First-principles data

At the DFT-r2SCAN level, interstitial H in ZrTiN2 (space group P63/mmc) shows a binding energy (BE) of one additional H atom of -0.98 eV, a partial atomic volume of a single added H atom of 2.2 Å³ and a change in the cell's net magnetic moment due to a single hydrogen interstitial of 0.00 μB.

According to DFT-r2SCAN, the (111) surface of Li2PtSn (space group F-43m) (remark: on the second side of (111), nearest to Pt) has a ΔE‡_diss from H2(g) (r²SCAN) of 0.21 eV and a r2SCAN transition-state energy for H2 dissociation of 0.21 eV.

At the DFT-r2SCAN level, Al2N4SiZn (space group Pmn2_1) shows an average volume per atom of 10.3 Å³ per atom.

At the DFT-HSE06 level, Ga2Si2O5 (space group Fm-3m) shows a calculated min. direct gap of 3.42 eV, a bandgap calculated with spin–orbit coupling (SOC) of 3.42 eV, a mass per unit volume of 2.66 g cm⁻³ and a decomposition energy (negative if stable) of 172 meV atom⁻¹.

At the DFT-r2SCAN level, Co3VN4 (space group P-43m) shows a shear elastic modulus of 57 GPa and an elastic modulus (E) of 154 GPa.

According to r2SCAN+rVV10, a (116)-oriented chalcopyrite GeMgSb2 surface has a surface energy γ of 0.62 J/m2.

According to DFT-r2SCAN, C4Hf5S2 (space group P-3m1) has a magnetic moment per atom of 0.00 μB/atom.

At the DFT-PBEsol level, Li2N8Sc2Zr5 (space group P3m1) shows a shear elastic modulus of 145 GPa and an elastic modulus (E) of 350 GPa.

According to DFT-PBEsol, a (001)-oriented B3BeIr4 surface (space group I4/mcm) has a work function Φ of 4.37 eV.

At the DFT-r2SCAN level, LaPd2Sn (space group Pmma) shows a magnetic moment per atom of 0.00 μB/atom.

At the r2SCAN+rVV10 level, Ag2P5Rb13 (space group Cmcm) shows a magnetic moment per atom of 0.00 μB/atom.

At the BEEF-vdW level, Er6Pd2Pt (space group P-62m) shows an average volume per atom of 24.9 Å³ per atom.

At the an optimally tuned hybrid (PBE-based) level, BeTe2Zn (space group Pna2_1) shows a tuned amount of Fock exchange in the short range of 33.4 % and a WF spread Ω for the orbital used to tune the hybrid of 3.47 Å².

At the r2SCAN+rVV10 level, pyrochlore Ge2Lu2O7 shows an average volume per atom of 10.7 Å³ per atom. In experiments on Ge2Lu2O7 (P41212), the volume is 12.57 Å³/atom (diffraction).

According to r2SCAN+rVV10, a (100)-oriented BeI4Mg surface (space group I222) has an ionization potential (IP) of 6.65 eV.

According to DFT-r2SCAN, Sr3CdB8S16 (space group P2) has a magnetic moment per atom of 0.00 μB/atom.